Gd2Ti2O7 in Cmc21 by r2SCAN => Curie–Weiss temperature -2.0 K [experiment: Gd2Ti2O7 (Fd-3m): Curie-Weiss temperature = -9.6 K (from the magnetic susceptibility, on a polycrystal)]
hexagonal CdO in P6₃/mmc by r²SCAN with spin–orbit coupling => valence-band spin splitting 0.00 meV, spin-splitting coefficient αVB 0.00 eV Å, magnitude of the conduction-band spin splitting 0.00 meV, conduction-band spin-splitting coefficient α 0.00 eV Å